At the r2SCAN+U ΔSCF, scaled to measurement level, Al1 N1 O5 Si1 Y2 in C2, no. 5 shows an estimated position of the lowest-energy 4f–5d absorption of trivalent cerium of 3.48 eV.
At the r2SCAN+rVV10 level, cesium palladium rhodium telluride (Cs2Pd3RhTe6) in R-3m, no. 166 shows a mass per unit volume of 6.25 g/cm^3, a decomposition energy ΔE_d (compound minus competing phases) of 63 meV atom⁻¹, an atomisation energy per atom of 3.60 eV atom⁻¹ and a DOS at E_F of 0.35 per eV per atom.
According to PBEsol ΔSCF, scaled to measurement, barium calcium magnesium nitride (BaCa3Mg8N8) in P-3m1, no. 164 has an estimated position of the lowest-energy 4f–5d absorption of trivalent cerium of 1.89 eV.
According to DFT-r2SCAN, Lu2 O5 Se2 Ti2 in I4/mmm, no. 139 has a shear modulus G of 48 GPa and an elastic modulus of 115 GPa.